| Crystal | Symmetry | Case | Theory | Result | experimental value |
|---|---|---|---|---|---|
| orthorhombic MnCo3B2 | Fmm2, #42 | - | PBEsol | bulk modulus 265 GPa | - |
| orthorhombic SrO2 | Immm, #71 | -1% [100] uniaxial strain | MACE-MPA-0+D3(BJ) (machine-learned potential) | volume 15.3 Å³/atom | unstrained SrO2 (I4/mmm): volume = 13.76 Å³/atom (diffraction) |
| tetragonal Lu2AuO2 | I4/mmm, #139 | - | PBEsol | elastic constant C33 157.5 GPa; elastic constant C44 22.85 GPa; Drude plasma energy (mean over directions) 4.410 eV; Drude plasma energy (in the basal plane) 5.379 eV; Drude plasma energy (along c) 0.677 eV; resistivity times mean free path, ρλ (mean over directions) 21.39 10⁻¹⁶ Ω m² | - |
| tetragonal LaIrSiN | P4/nmm, #129 | - | PBEsol | lowest optical phonon at the zone centre (negative if imaginary) 97.93 cm⁻¹; resistivity from phonons at 300 K (in the basal plane) 40.52 μΩ cm; resistivity from phonons at 300 K (along c) 30.08 μΩ cm; electron-phonon coupling constant λ 0.517; electrons' mean free path at 300 K 5.207 nm | - |
| rhombohedral Al3InS6 | R3, #146 | - | PBEsol | lowest optical phonon at the zone centre (negative if imaginary) 101.7 cm⁻¹; mean electronic relative permittivity 7.894; long-wavelength refractive index (mean over directions) 2.809; birefringence (extraordinary less ordinary index) 0.014 | - |
| orthorhombic Mo2RhCo | Pmmm, #47 | +3.6% [001] uniaxial strain | r2SCAN | lowest optical phonon at the zone centre (negative if imaginary) 140.6 cm⁻¹ | - |
| orthorhombic In2Al2NP3 | Amm2, #38 | - | r2SCAN | density 4.047 g/cm³; mean distance to the nearest neighbour 2.221 Å; lattice constant a 3.893 Å; lattice constant b 7.635 Å; lattice constant c 10.78 Å; mean distance from the P site to its 4 nearest neighbours 2.436 Å | - |
| triclinic RhO2F6 | P-1, #2 | under 8 GPa pressure | MACE-MPA-0+D3(BJ) (machine-learned potential) | volume 11.2 Å³/atom | RhO2F6 (P-1) at ambient pressure: volume = 12.90 Å³/atom (diffraction) |